Compound; Space group; Case; measured; Theory; Remark; Result
rhombohedral dilithium molybdate; R-3; -; -; r²SCANh; of the electrons alone, at long wavelengths; "refraction index 1.65; optical birefringence 0.00497"
tetragonal PTO; P4mm; -; -; LAK; -; computed Eg^dir 3.50 eV
monoclinic EuKPSe4; P21/m; -; a = 6.847, b = 6.952, c = 9.044 Å (crystal structure refinement, on the paper's own axes); r²SCAN+D3; -; "lattice parameter along the a axis 6.802 Å; b 6.901 Å; cell parameter along the c axis 8.896 Å; lattice parameter β 107.75 deg"
rhombohedral bismuth(III) selenide; R-3m; -; Bi2Se3 (R-3m): Young's modulus 110.2 GPa (Se-deficient, Bi-rich, c-axis-oriented film on InP(111), nanoindentation); r²SCANh; -; "polycrystalline shear modulus G 14.3 GPa; E_iso 36.1 GPa; isotropic Poisson's ratio 0.263; elastic constant C11 79.2 GPa; elastic constant C12 22.8 GPa; elastic constant C13 12.1 GPa"
monoclinic barium azide; P21/m; -; formation enthalpy -0.0328 eV/atom; r2SCAN; -; enthalpy of formation -0.23 eV atom⁻¹
A15 trimolybdenum silicide; Pm-3n; -; a = 4.888 Å (A15); RPBE; -; lattice parameter along the a axis 4.928 Å
tetragonal ClMoNa3O4; P4/nmm; -; a = 7.494, c = 5.341 Å (296 K, diffraction); vdW-DF-cx; -; "lattice parameter along the a axis 7.539 Å; cell parameter along the c axis 5.358 Å"
CInZr2 MAX phase; -; -; -; r²SCAN+D4; -; cell volume per atom 18.3 Å^3/atom
K2Hg3Sn2S8; Aea2; -; a = 19.563, b = 9.853, c = 8.467 Å (293 K, diffraction, on the paper's own axes); PBEsol; -; "lattice parameter along the a axis 19.558 Å; b 9.869 Å; cell parameter along the c axis 8.500 Å"
C15 GdPt2; -; -; -; HSE06+D3; -; spin moment of gadolinium 7.08 μB
scheelite-type calcium molybdate; I41/a; using the r²SCAN-relaxed structure; -; diffusion Monte Carlo; -; energy of cohesion 5.65 eV atom⁻¹
aluminum arsenide; -; -; a = 5.66 Å (zincblende, 291 K); PBE; -; lattice parameter along the a axis 5.728 Å